CoIr3Sb4Se4 (R3); DFT (r2SCAN) (remark: without LO-TO splitting); highest-frequency Γ mode without LO–TO splitting: 257 cm-1
ordered K<sub>0.5</sub>Na<sub>0.5</sub>TaO<sub>3</sub> (Fm-3m); DFT (PBEsol); volume: 12.5 Å³/atom
ordered K<sub>0.5</sub>Na<sub>0.5</sub>Mg<sub>0.25</sub>Zn<sub>0.75</sub>P (Fmm2), +1% uniaxial strain along [100]; PBEsol+U; calculated direct band gap: 1.104 eV
CoGaGe (F-43m); PET-OMat-S (machine-learned potential); volume: 15.1 Å³/atom
RhNiCuAl<sub>3</sub> (Amm2); r2SCAN+rVV10; electronic density of states near the Fermi level (within about 0.2 eV): 0.341 states/eV per atom
Ca2CuZn3 (R-3m); DFT (r2SCAN); calculated VBM–CBM gap: 0.00 eV
CaPd<sub>2</sub>Sn (P4/mmm); PET-OMat-S (machine-learned potential); modulus of rigidity (Hill average): 25.09 GPa; isotropic Young's modulus in the Voigt–Reuss–Hill (VRH) scheme: 68.25 GPa; elastic tensor component C<sub>11</sub>: 127.3 GPa; elastic tensor component C<sub>12</sub>: 64.74 GPa; elastic tensor component C<sub>13</sub>: 55.81 GPa; elastic tensor component C<sub>33</sub>: 125.8 GPa
Cs<sub>2</sub>NaCdF<sub>6</sub> (Fm-3m); SevenNet-0 (machine-learned potential); formation energy from the elements: -2.34 eV atom⁻¹
Al2Se5 (I4/m), on the lattice of In2Se5; DFT (r2SCAN); nearest-neighbor distance averaged over all atoms: 2.506 Å; mean distance between the aluminum site and the 4 closest atoms: 2.478 Å
CaAg<sub>5</sub> (P6/mmm); DFT (PBEsol); bulk modulus K: 84 GPa
TaSi<sub>3</sub>C<sub>4</sub> (R3m); optB88-vdW (remark: doubtful: it includes the strain energy of another functional's geometry); formation energy from the elements: -0.14 eV atom⁻¹
ordered HfSi<sub>0.75</sub>Ge<sub>0.25</sub>S (I-42m), on the lattice of Nb4Si3GeS4; r2SCAN+rVV10; wavenumber of the lowest-lying optical phonon at the Brillouin zone centre (negative if imaginary): 109.3 cm-1
SnCo<sub>3</sub>Ge<sub>2</sub> (P6/mmm); MACE-MPA-0 (machine-learned potential); wavenumber of the lowest-lying optical phonon at the Brillouin zone centre (negative if imaginary): 78.18 cm-1
greenockite (CdS), -2.25% uniaxial strain along [1-100]; DFT (r2SCAN); volume: 25.2 Å³/atom; vs experiment: unstrained CdS (P63mc): volume = 25.12 Å³/atom (diffraction)
PbCd<sub>2</sub>Te<sub>3</sub> (Cc); DFT (r2SCAN) (remark: without LO-TO splitting); highest-frequency Γ mode without LO–TO splitting: 145 cm-1
NaLiTiF<sub>6</sub> (P312); RPA@r2SCAN; formation energy from the elements: -3.32 eV atom⁻¹
tetradymite-type Sb<sub>2</sub>SeTe<sub>2</sub>; rVV10 (remark: without LO-TO splitting); highest-frequency Γ mode without LO–TO splitting: 168 cm-1; vs experiment: highest zone-centre phonon = 168 cm⁻¹ (rhombohedral tetradymite-type, 300 K, polarised micro-Raman)
Mn<sub>3</sub>PdC (Pm-3m); HISS (remark: not the ground state); volume: 14.2 Å³/atom
FeIr<sub>5</sub> (Cmmm), +1.2% uniaxial strain along [100]; DFT (r2SCAN); volume: 14.0 Å³/atom
La2CuSbS5 (Ima2); PET-OMat-S (machine-learned potential) (remark: without LO-TO splitting); highest-frequency Γ mode without LO–TO splitting: 339 cm-1
NbAs2 (P6422); hybrid DFT (HSE06); calculated VBM–CBM gap: 0.00 eV; vs experiment: NbAs2 (C2/m): band gap = 0 eV (a metal, no gap)
MgIn<sub>2</sub>GeN<sub>4</sub> (I-42m), -1.5% biaxial strain in the (100) plane, other dimensions held; DFT (r2SCAN); calculated direct band gap: 1.346 eV
Ga<sub>3</sub>NAs<sub>2</sub> (Pmm2); DFT (PBEsol) (remark: without LO-TO splitting); highest-frequency Γ mode without LO–TO splitting: 568 cm-1
K<sub>3</sub>AuC<sub>4</sub>N<sub>4</sub> (R3c); DFT (r2SCAN); formation energy from the elements: -0.26 eV atom⁻¹